{"formula": "cubic NbRh7", "sg": "Fm-3m, No. 225", "xc": "TM", "formation energy per atom [eV atom⁻¹]": -0.24}
{"formula": "rhombohedral SrCaS2O8", "sg": "R-3, No. 148", "case": "+0.8% [0001] uniaxial strain", "xc": "MVS", "reciprocal of the direction-averaged inverse hole effective mass [m₀]": 2.816}
{"formula": "C2HgN2", "sg": "I-42d", "case": "at 4 GPa", "xc": "PET-OMat-S+D3(BJ) (machine-learned potential)", "V/N [A^3/atom]": 16.8, "measured": "C2HgN2 (I-42d) at ambient pressure: volume = 20.90 Å³/atom (diffraction)"}
{"formula": "monoclinic Ti2ZrMoS8", "sg": "P2/m, No. 10", "xc": "HSE12", "maximum site-projected spin moment [μ_B]": 1.556}
{"formula": "cubic V6CrGe", "sg": "Pm-3, No. 200", "case": "under uniaxial strain of +2.4% in the [001] direction, other dimensions fixed", "xc": "DFT-r2SCAN", "mean density of states in a window of roughly ±0.2 eV centred on E_F [states/eV per atom]": 0.827, "ΔE vs. the undeformed cell [meV per atom]": 7.668, "uniaxial stress (tension positive) [GPa]": 7.748}
{"formula": "monoclinic C6H3F3", "sg": "C2/c, No. 15", "case": "P = 6 GPa", "xc": "r²SCAN+D3(BJ)", "V/N [A^3/atom]": 8.4, "measured": "C6H3F3 (C2/c) at ambient pressure: volume = 11.65 Å³/atom (233 K, diffraction)"}
{"formula": "tetragonal Ti5Se4", "sg": "I4/m, No. 87", "xc": "DFT-PBEsol", "formation energy per atom [eV atom⁻¹]": -1.14}
{"formula": "monoclinic Sb8Se5STe6", "sg": "Cm, No. 8", "case": "+1.5% [100] uniaxial strain", "xc": "r²SCAN+D3(BJ)", "effective mass of electrons [m₀]": 0.18}
{"formula": "rhombohedral Ni3AgCu2In2", "sg": "R3m, No. 160", "xc": "DFT-HSE06", "remark": "doubtful: it includes the strain energy of another functional's geometry", "formation energy per atom [eV atom⁻¹]": 0.01}
{"formula": "tetragonal CSe2", "sg": "P4_2/mnm, No. 136", "case": "P = 4 GPa", "xc": "DFT (LDA)", "V/N [A^3/atom]": 21.3}
{"formula": "triclinic C6H5ClN2", "sg": "P-1, No. 2", "case": "P = 2 GPa", "xc": "rVV10", "wavenumber of the lowest-lying optical phonon at the Brillouin zone centre (negative if imaginary) [cm-1]": 47.11}
{"formula": "monoclinic PtI2Br", "sg": "C2/c, No. 15", "case": "-2% equibiaxial strain in (001)", "xc": "r²SCAN0", "calculated lowest direct band-gap energy E_dir [eV]": 1.830}